[r²SCAN+rVV10] V2C (vanadium hemicarbide) [P-3m1, no. 164]: average volume per atom = 10.7 Å3/atom [experimental value: V2C (Pbcn): volume = 10.99 Å³/atom (diffraction)]
[r²SCAN] La2Ta2O7Cl2 [C2/m, no. 12]: mass density = 6.94 g/cc, decomposition energy (negative if stable) = -7 meV atom⁻¹, cohesive energy = 6.85 eV per atom